r2SCAN gives Sc8CoCu2 in C2/m, #12 a bulk modulus B of 71 GPa.
r2SCANh predicts that Sr3V2O8 in R-3m has a high-frequency dielectric constant of 3.48, a lowest Γ-point optical vibrational wavenumber of -64 cm^-1 and a wavenumber of the highest vibrational mode at the Brillouin zone center with TO–LO splitting of 991 cm^-1.
PBEsol gives Fe5Pd in Cmmm, #65 an average phonon-limited current spin polarization of 90 %, a largest phonon-limited transport spin polarisation along any direction of 93 %, a magnitude of the mean spin polarization P of the phonon-limited conductivity of 90 % and a lowest principal resistivity ρ_min at 300 K (phonon scattering only) of 4.27 uOhm cm.
HSEsol gives Cs2Mg3SnP4 in Cm, #8 a calculated lowest direct bandgap of 0.77 eV, a calculated band-gap energy (incl. SOC) of 0.76 eV, a mass density of 3.55 g/cm^3 and an energy relative to competing phases of 13 meV per atom.
r2SCAN gives the (411) facet of Cu8Ge in I4/mmm, #139 a γ_surf of 1.49 J m-2.
Boltzmann transport with scattering in proportion to the density of states (r2SCAN's bands fitted to HSE06's, with spin-orbit coupling) gives kesterite Ag2ZnGeS4 in I-4 (temperature: 600, bands: hse06, doping: 19) a thermopower at n = 10¹⁹ cm⁻³ and T = 600 K with a scattering rate proportional to the density of states of -143 μV/K and a Seebeck coefficient α at nh = 10¹⁹ cm⁻³ and T = 600 K with relaxation time τ ∝ 1/DOS of 418 μV/K.
r2SCAN gives Tm2Ni2In in P4/mbm, #127 a volume per atom of 18.9 Å³/atom.
r2SCAN+U gives LiCr(CO3)2 in R-3, #148 a volume per atom of 9.0 Å³/atom.
r2SCAN with independent particles and HSE06's gap, at 589 nm gives calcium metagermanate wollastonite in P-1, #2 a Δn at 589 nm (for hν < direct Eg) of 0.045 and a refractive index at 589 nm (for photon energies below the direct gap) of 1.70.
r2SCAN gives Mn3Pt in P63/mmc a ΔEf of -0.46 eV per atom.
Boltzmann equation in r2SCAN predicts that MgCoF6 in R-3 has a wave-like tunneling fraction of the lattice thermal conductivity at 300 K from the Boltzmann transport equation with r2SCAN of 7.19 % and an average frequency-normalised phonon broadening at 300 K at the r2SCAN level of 2.8 %.
r2SCAN gives Ca4Bi2O9 in P-3c1 a κL along a at 300 K (BTE, r2SCAN) of 6.17 W/m-K, a b-axis κl at T = 300 K obtained by solving the BTE with the r²SCAN functional of 6.17 W/m-K, a r2SCAN BTE lattice thermal conductivity along c at 300 K of 5.36 W/m-K, a phonon MFP at 50% of cumulative κL at 300 K from the Boltzmann transport equation with r2SCAN of 77.0 nm, an average lattice thermal conductivity κL at 300 K without isotope scattering (Boltzmann transport equation, r2SCAN) of 5.96 W/m-K and a four-phonon scattering rate of heat-carrying phonons normalized to their total rate at 300 K (Boltzmann equation, r2SCAN functional) of 3.4 %.
r2SCAN+rVV10 gives AgIn3As2Te2 in P-4m2, #115 a bulk modulus B of 52 GPa.
r2SCAN gives the (101) facet of scheelite-type silver(I) perrhenate a γ_surf of 0.26 J m-2.
r2SCAN gives B2 cobalt monoaluminide in Pm-3m, #221 a C* of 9, a L* of 75.8, an a* (+ red, − green) of -1, a colour coordinate b* of 9, a lowest principal plasma energy of 3.94 eV and an intermediate-to-maximum principal plasma frequency ratio of 0.83.
r2SCAN gives SrGe4O9 in C2, #5 a r2SCAN-calculated ε_inf of 3.25.
r2SCAN gives CdAlAsSe in Pca21, #29 a mass density of 4.79 g/cm^3, an energy relative to competing phases of 0 meV per atom and a cohesive energy per atom of 3.21 eV per atom.
Boltzmann equation in r2SCAN+rVV10 predicts that molybdenum(IV) telluride in P63/mmc, #194 (remark: relaxed again to a volume 12% larger than its try's) has a wave-like tunneling fraction of the lattice thermal conductivity at 300 K from the Boltzmann transport equation with r2SCAN of 0.13 %, an anisotropy factor κ_lat(max)/κ_lat(min) at T = 300 K from the BTE with the r2SCAN meta-GGA of 10.80, a lattice thermal conductivity along the least conductive direction at 300 K (dispersion-corrected r2SCAN) of 2.423 W/m-K, a mode-averaged phonon linewidth normalized by frequency at 300 K in r2SCAN with van der Waals corrections of 0.4 % and an average lattice thermal conductivity at 300 K from the Boltzmann transport equation with r2SCAN of 18.25 W/m-K. When MoTe2 (P63/mmc) is measured, the thermal conductivity is 19 W/(m K) (single crystal, in the basal plane, 300 K, beam-offset TDTR).
r2SCANh predicts that GaAl2P3 in Cc, #9 has a ΔEf of -0.69 eV per atom.
r2SCAN, with independent particles predicts that UNiAs2 in P4/nmm has an extinction coefficient k of the film at 365 nm of 2.31 and a Re(ñ) of the film at 365 nm of 2.77.
DD-RSH-CAM gives Mg7SiN6 in Ibam, #72 a calculated energy band gap of 3.37 eV.
r2SCAN predicts that 1T'-tantalum(IV) telluride has a lowest intraband plasma frequency over all polarization directions of 1.45 eV, a maximum directional plasma frequency ωp,max of 3.53 eV, an ωp (E ∥ a) of 1.47 eV, an intraband plasma frequency for b-axis polarisation of 3.53 eV, a plasma frequency ωp along c of 1.49 eV and a square root of the Fermi-surface average of v_F² of 4.08 10⁵ m/s.
r2SCAN gives the (301) facet of Ta2ReB2 in P4/mbm, #127 a γ_surf of 3.53 J m-2.
r2SCAN gives CaZnTeS in R3m, #160 a ΔEf of -1.33 eV per atom.